DFT results

Formula, Space group, Functional, Volume [Å³/atom], experiment
HfSiO4, Cmmm, BLYP, 10.7, HfSiO4 (I41/amd): volume 10.73 Å³/atom (diffraction)